First-principles data

Compound; Space group; System; observed; Method; Remark; Result
SrNbSbS6; P312; +3% uniaxial strain along [0001]; -; DFT (LDA); doubtful; density of states within about 0.2 eV of the Fermi energy 0.077 states/eV per atom
K3Cl2Br; I4/mmm, no. 139; ε_[110] = +1%, uniaxial; -; DFT-PBEsol; -; atomic volume 32.4 Å³ per atom
ZnSiN2; P3m1, no. 156; +1.5% (0001) biaxial strain; -; DFT-PBEsol; -; atomic volume 10.7 Å³ per atom
BiSeI; Pnma, no. 62; ε_[010] = +1.6%, uniaxial; unstrained BiSeI (Pnma): volume = 32.34 Å³/atom (293 K, diffraction); PBE+D3(BJ); -; atomic volume 32.1 Å³ per atom
Sn4S5Se3; P3m1; -; SnS1.25Se0.75 (alloy, P-3m1): optical gap = 1.71 eV (300 K, piezoreflectance); PBE+D3(BJ); -; theoretical band gap E_g 0.27 eV
heazlewoodite-type Ni3Se2; -; -0.5% (0001) biaxial strain; -; revPBE; -; density of states within about 0.2 eV of the Fermi energy 0.406 states/eV per atom
Ta2VSi6; C222, no. 21; -3% (001) biaxial strain; -; DFT (LDA); -; density of states within about 0.2 eV of the Fermi energy 0.433 states/eV per atom
HfNbN2; C2/m, no. 12; -; -; DFT-r2SCAN; -; density of states within about 0.2 eV of the Fermi energy 0.326 states/eV per atom
cubic ZnSe; -; -; band gap = 2.7 eV (bulk); DFT-HSE06; -; theoretical minimum direct band gap 2.277 eV
PdTe2; Pa-3, no. 205; -; PdTe2 (P-3m1): volume = 23.90 Å³/atom (113 K, diffraction); DFT-PBE; -; atomic volume 25.0 Å³ per atom
Hf2VNbN4; P-6m2, no. 187; -; -; DFT-PBEsol; -; density of states within about 0.2 eV of the Fermi energy 0.456 states/eV per atom
InGa3Se3S; P3m1, no. 156; -; -; r²SCAN+rVV10; -; harmonic mean of the directional hole effective masses 0.265 mₑ
hexagonal close-packed Li; -; +2.4% (11-20) biaxial strain; unstrained Li (P63/mmc): volume = 21.34 Å³/atom (78 K, diffraction); DFT-PBEsol; -; atomic volume 20.8 Å³ per atom
wurtzite CdTe; -; -1.5% axial strain along [0001] at fixed cross-section; CdTe (P63mc): band gap = 1.47 eV (film, UV-Vis absorption); PBE+D3(BJ); -; theoretical band gap E_g 0.80 eV
PbCaZr2O6; P4/mmm, no. 123; -; -; DFT-PBE; -; lowest optical-branch frequency at the BZ center (negative for an imaginary mode) -152.9 cm^-1
MgZnTe2; P-4m2; +0.8% biaxial strain in the (110) plane; -; PET-OMAD-S (machine-learned potential); -; "total energy per atom referenced to zero strain 0.562 meV/atom; mean biaxial stress (tension positive) 0.369 GPa"
PbSi3C2Ge2; Cm, no. 8; -0.5% (001) biaxial strain; -; DFT-PBEsol; -; "density of states within about 0.2 eV of the Fermi energy 0.234 states/eV per atom; total energy per atom referenced to zero strain 0.543 meV/atom; mean biaxial stress (tension positive) -0.892 GPa"
MgZnSiO4; Imma, no. 74; ε_[001] = +1.2%, uniaxial; -; DFT-PBEsol; -; atomic volume 9.6 Å³ per atom
CsCl-type NiAl; -; 4 GPa; "NiAl (B2, Pm-3m) at ambient pressure: density = 5.9 g/cm³ (approximate); NiAl (β, ordered bcc, Pm-3m) at ambient pressure: a = 2.91 Å"; DFT-PBEsol; -; "length of lattice vector a 2.842 Å; mass density 6.200 g cm⁻³; mean nearest-neighbor separation 2.461 Å; shortest Ni nearest-neighbour distance 2.461 Å; d_max from Ni to its first coordination shell 2.461 Å; ΔV/V -2.182 %"
CdGeI6; -; sheet; -; DFT-PBEsol; -; "length of lattice vector a 7.104 Å; mean nearest-neighbor separation 2.778 Å; vertical height h between the lowest and highest atoms 3.274 Å; shortest I nearest-neighbour distance 2.755 Å; d_max from I to its first coordination shell 2.940 Å"
HgP2; P43212, no. 96; -; -; DFT-PBEsol; -; atomic volume 22.6 Å³ per atom
NiPd; R-3m, no. 166; -; -; DFT-PBEsol; -; "mass density 10.76 g cm⁻³; mean nearest-neighbor separation 2.590 Å; length of lattice vector a 2.655 Å; c lattice constant 12.53 Å; average nearest-neighbor distance at the 12-coordinate Pd site 2.622 Å"
CaMgGe2Si2; R3m, no. 160; ε_[1-100] = -4.5%, uniaxial; -; PET-MAD-S 1.6 (machine-learned potential); -; atomic volume 20.8 Å³ per atom
ZrPtS4; P2/m, no. 10; ε_[001] = +1%, uniaxial; -; PBE+D3(BJ); -; atomic volume 19.8 Å³ per atom